Compound	Space group	System	Method	Remark	Result	experimental value
MnGa4	Im-3m	+2% equibiaxial strain in (001), other strain components zero	r²SCAN+rVV10	-	density of states within about 0.4 eV of the Fermi level 0.253 states/eV per atom; largest spin moment on one atom 2.121 μB; energy relative to the unstrained cell 8.820 meV/atom; mean in-plane stress, positive in tension 3.921 GPa	MnGa4 (Im-3m): ordered moment 0.8 μB (for Mn, at 1.5 K, by neutron powder diffraction, on a polycrystal)
Co2AlSi	P4/mmm	-	LDA (VWN)	-	density of states within about 0.4 eV of the Fermi level 0.579 states/eV per atom; spin polarisation near the Fermi level 2.92 %; largest spin moment on one atom 0.507 μB	-
HfAuAgZn	Imm2	-	optPBE-vdW	-	density of states within about 0.4 eV of the Fermi level 0.413 states/eV per atom	-
Hf4Pt4Zn3Hg	P-1	-	r2SCAN meta-GGA	-	density of states within about 0.4 eV of the Fermi level 0.378 states/eV per atom; highest zone-centre vibration of the computed cell 213.4 cm⁻¹	-
ZrNbSn	I4/mmm	-	HSE06 hybrid DFT	-	density of states within about 0.4 eV of the Fermi level 0.463 states/eV per atom	-
Ta2NbN3	P-62c	-	r²SCAN-L	-	density of states within about 0.4 eV of the Fermi level 0.110 states/eV per atom	-
Ta2NbRu6Pt3	C2/m	-	TM	-	density of states within about 0.4 eV of the Fermi level 0.713 states/eV per atom	-
NbN	Pm-3m	-	DFT (PBEsol)	-	density of states within about 0.4 eV of the Fermi level 0.709 states/eV per atom	-
MgCu4P2	P42/mnm	-1.6% biaxial strain in the (001) plane	HSE03	-	density of states within about 0.4 eV of the Fermi level 0.091 states/eV per atom; energy relative to the unstrained cell 3.675 meV/atom; mean in-plane stress, positive in tension -2.803 GPa	-
ordered ZrSe0.5S0.5	Imma	-	GFN1-xTB (tight binding)	doubtful: it relaxed to a cell whose proportions differ from the given one's by over 8%	density of states within about 0.4 eV of the Fermi level 3.596 states/eV per atom; highest zone-centre vibration of the computed cell 196.4 cm⁻¹	-
Ir2PtNiAl2	P4mm	-	vdW-DF3-opt1	-	density of states within about 0.4 eV of the Fermi level 0.780 states/eV per atom	-
TiRhIr2Al8	P4/mmm	-	HSE06 hybrid DFT	-	density of states within about 0.4 eV of the Fermi level 0.322 states/eV per atom	-